DFT results

| crystal | space group | case | functional | atomic volume [A^3/atom] | experiment |
|---|---|---|---|---|---|
| monoclinic InGaO3 | C2/m, no. 12 | +4.5% biaxial strain in the (010) plane | PET-OMat-S (machine-learned potential) | 13.7 | unstrained InGaO3 (P63/mmc): volume = 11.42 Å³/atom (diffraction) |
| tetragonal Fe2RuPt | P4/mmm, no. 123 | at 2 GPa | SevenNet-0 (machine-learned potential) | 13.6 | - |